Computed values

tin platinum sulfide Sn2PtS6, ultrathin sheet by hybrid DFT (HSE06) => theoretical max. energy gap near E_F 2.449 eV, theoretical energy gap between occupied and unoccupied states 2.449 eV
ScRhAu2 intermetallic in No. 139, (100) face, 5.8 Å film by DFT-PBEsol (remark: doubtful) => near-Fermi-level density of states (DOS, window half-width ≈ 0.2 eV) 0.802 states/eV per atom
TaCo7 in Fm-3m, Hf substituting for Ta, 1 in 4 by DFT (r2SCAN) => cell length a 7.195 Å, ⟨d_NN⟩ (dopant site, 12-fold coordination) 2.573 Å, relative change in mean atomic volume 1.128 %
Y8SbAs3Te4 in No. 166, neutral Te-site vacancy (VTe) (site 1 of 2), 32-atom cell, from the pure elements by DFT (LDA) (remark: doubtful: it includes the strain energy of another functional's geometry) => E_form 4.16 eV
calcium magnesium sulfide CaMg2S3 in No. 164, (11-20) face, 9.4 Å film by revTPSS => electron affinity χ 2.54 eV
La3Co2Ni4 intermetallic in No. 12, (010) face, 5.9 Å film by hybrid DFT (HSE06) => near-Fermi-level density of states (DOS, window half-width ≈ 0.2 eV) 0.312 states/eV per atom, near-E_F spin polarization -15.00 %, largest on-site spin moment 1.985 μB
HfTi2NbN4 in P4mm, neutral Ti-on-Nb antisite, 32-atom cell by DFT (r2SCAN) => near-Fermi-level density of states (DOS, window half-width ≈ 0.4 eV) 0.411 states/eV per atom
platinum oxide Pt3O4 in No. 223, (111) face, 8.1 Å film by DFT (LDA) (remark: doubtful: it includes the strain energy of another functional's geometry) => surface energy 1.91 J/m²
Ti2WCo3Al2Ge in Pm by hybrid DFT (HSE06) => theoretical band gap 0.00 eV
HfPd3 intermetallic in No. 166, (0001) face, 18.3 Å film by DFT (r2SCAN) (remark: doubtful) => vacuum work function 4.82 eV
ordered Cs0.5Rb0.5BrF in No. 107 by optB88-vdW => conduction-band effective mass 1.18 m₀
HfPt2 intermetallic in No. 139, (001) face, 13.0 Å film by DFT (r2SCAN) => average nearest-neighbor distance 2.793 Å, film thickness t from the outermost nuclear positions 11.42 Å, shortest interatomic contact 2.791 Å
chalcopyrite ZnGeP2 in No. 122 by hybrid DFT (HSE06) => theoretical max. energy gap near E_F 1.907 eV, theoretical energy gap between occupied and unoccupied states 1.907 eV; vs measured: band gap 2.2 eV (chalcopyrite, 298 K)
orthorhombic inverse perovskite Sr3SiO, As-for-Si substitution (AsSi), 1 in 8 by hybrid DFT (HSE06) => theoretical max. energy gap near E_F 0.546 eV, largest on-site spin moment 0.021 μB; vs measured: undoped Sr3SiO (Pnma): band gap 0.84 eV (powder, diffuse reflectance)
ScHfGe4 in Amm2, (010) surface, 3.8 Å film by DFT (r2SCAN) (remark: doubtful) => vacuum work function 4.58 eV
BaPd2InAl intermetallic in No. 129 by r²SCAN+rVV10 => enthalpy of formation -0.70 eV/atom
TaW intermetallic in No. 2 by mBEEF => near-Fermi-level density of states (DOS, window half-width ≈ 0.4 eV) 0.706 states/eV per atom
Mg2IrZn2 in C2/c, In substituting for Zn, 1 in 12 by r²SCAN+rVV10 => near-Fermi-level density of states (DOS, window half-width ≈ 0.4 eV) 0.329 states/eV per atom
antifluorite Mg2Si, neutral Si-site vacancy (VSi), 48-atom cell, Si-rich by DFT-PBEsol => E_form 2.45 eV
Nb2MoAl intermetallic in No. 40 by DFT-PBEsol => near-Fermi-level density of states (DOS, window half-width ≈ 0.4 eV) 1.087 states/eV per atom
Ga5InAsSb5 in No. 156, P-for-Sb substitution (PSb) (site 1 of 5), 1 in 20 by BEEF-vdW (remark: doubtful: it includes the strain energy of another functional's geometry) => substitution energy E_sub -0.10 eV
Pb4Cd2Se3Te3 in Cm, neutral Te vacancy (site 3 of 3), 36-atom cell, from the pure elements by PET-OMat-S (machine-learned potential) => E_form 1.45 eV
calcium manganese nickel oxide Ca3MnNiO6 in No. 167, Zn-for-Mn substitution (ZnMn), 1 in 4 by DFT (r2SCAN) (remark: not the ground state) => cell length a 9.116 Å, c 10.49 Å, ⟨d_NN⟩ (dopant site, 6-fold coordination) 2.003 Å, relative change in mean atomic volume 0.276 %
titanium tungsten cobalt germanide Ti2WCo3Ge3 in No. 38, (010) face, 15.7 Å film by DFT-PBEsol => vacuum work function 4.04 eV